DFT results

formula & symmetry & system & theory & remark & result & observed \\
\hline
V$_{2}$YLaO$_{6}$ & Pmn2$_{1}$ & - & SevenNet-0 (machine-learned potential) & without LO-TO splitting & highest phonon wavenumber at q = 0 (without LO–TO splitting) 668 cm⁻¹ & - \\
PbFe$_{2}$BaO$_{6}$ & P4/mmm & using the SrFe$_{2}$PbO$_{6}$ cell parameters & PBE & - & average nearest-neighbor distance 2.088 Å; mean Ba-site bond distance (CN = 12) 2.760 Å & - \\
C$_{3}$Si$_{2}$ & R3m & biaxial ε$_{∥}$ = -2%, (11-20) plane & LDA & - & computed min. direct gap 1.899 eV & - \\
KLaO$_{2}$ & R-3m & at 10 GPa & PBEsol & without LO-TO splitting & highest phonon wavenumber at q = 0 (without LO–TO splitting) 525 cm⁻¹ & - \\
Ag2CuTi & P4/mmm & at 16 GPa & LDA & - & net magnetic moment μ 0.35 Bohr magnetons per atom & - \\
Ti$_{6}$HfC$_{7}$ & R-3m & - & r2SCAN & - & average DOS within approximately ±0.4 eV of the Fermi level 0.140 states/eV per atom & - \\
PbGe7 & P3m1 & - & PBE & - & atomic volume 26.1 Å³/atom & - \\
WNb & Pm-3m & - & PBE+SOC & - & average DOS within approximately ±0.2 eV of the Fermi level 0.591 states/eV per atom; mean magnitude of the group velocity on the Fermi surface 7.823 10⁵ m/s & - \\
GeC3 & P-4m2 & - & rev-vdW-DF2 & - & elastic tensor component C$_{33}$ 590.5 GPa; elastic tensor component C$_{44}$ 252.1 GPa; isotropic Poisson ratio (VRH) 0.149; estimated Vickers hardness (empirical correlation) 34.26 GPa; aggregate compressional wave velocity V$_{P}$ 10.33 km/s; polycrystalline shear wave velocity 6.634 km/s & - \\
InAlAs2 & P-4m2 & on the lattice of InAlP2 & rSCAN & - & computed electronic band gap 1.59 eV & - \\
PbHgSSe & Pmm2 & - & LDA & - & atomic volume 30.5 Å³/atom & - \\
Ga$_{2}$Co$_{3}$Fe$_{3}$C & P4mm & at 1.5 GPa & rSCAN & - & net magnetic moment μ 1.15 Bohr magnetons per atom & - \\
Ni$_{2}$GeTi & Pmmn & - & PBEsol & - & average DOS within approximately ±0.2 eV of the Fermi level 0.525 states/eV per atom & - \\
ordered GeSe$_{0.5}$Te$_{0.5}$ & - & 2D slab, uniaxial strain ε$_{yy}$ = +1%, y in-plane and ⊥ shortest lattice vector & PBE0@PBE & - & computed min. direct gap 1.739 eV & - \\
inverse spinel In$_{2}$CdO$_{4}$ & Imma & biaxial ε$_{∥}$ = +1.5%, (001) plane & PBEsol & - & atomic volume 14.0 Å³/atom & unstrained In2CdO4 (Fd-3m): volume = 13.75 Å³/atom (diffraction) \\
CrWNbN$_{3}$ & P3m1 & - & r²SCAN+rVV10 & not the ground state; doubtful & average DOS within approximately ±0.2 eV of the Fermi level 0.629 states/eV per atom & - \\